First-principles data

AuGaSe2 (P-4m2, tetragonal), lattice parameters set to AgGaSe2 values by r2SCAN0 → theoretical direct band gap 0.823 eV
AgGaSe2 (P3m1, trigonal) by MVS → theoretical direct band gap 1.382 eV [measured: AgGaSe2 (I-42d): band gap = 1.83 eV (polycrystal, 10 K, photoluminescence)]
ordered CsMg0.5Zn0.5P (P-4m2, tetragonal) by HLE17 → theoretical direct band gap 1.444 eV
SrInAlS4 (P4/nbm, tetragonal), lattice parameters set to SrGaAlS4 values by HSE06 → theoretical direct band gap 4.083 eV, directional harmonic mean hole mass ⟨1/m_h*⟩⁻¹ 1.356 m₀
C20H8N2S4 (P21/c), at 0.5 GPa by rVV10 → theoretical direct band gap 1.797 eV
CH3GeNO (Pnma, orthorhombic), at 6 GPa by LDA → theoretical direct band gap 4.798 eV
CaSiP2O8 (C2/c, monoclinic), -2.4% [001] uniaxial strain by SCAN+rVV10 → theoretical direct band gap 6.642 eV
tetragonal LiLuF4, relaxed from C2/c by LDA+SOC → theoretical direct band gap 6.564 eV [measured: band gap = 10.4 eV (scheelite, single crystal)]
C12H12O4 (C2/m, monoclinic) by HSE06+D3(BJ) → theoretical direct band gap 6.119 eV
Pb3STe2 (Immm, orthorhombic), +3% equibiaxial strain in (010) by GLLB-SC → theoretical direct band gap 1.208 eV
AlGa4NP4 (P1), -2.4% biaxial strain in the (001) plane, other dimensions held by HSE06 → theoretical direct band gap 2.468 eV, strain energy 17.05 meV per atom, average in-plane normal stress (+ tensile, − compressive) -6.539 GPa
ordered Mg0.25Cd0.5Zn0.25Te (R3m, rhombohedral), -1.5% equibiaxial strain in (0001) by vdW-DF-cx → theoretical direct band gap 0.955 eV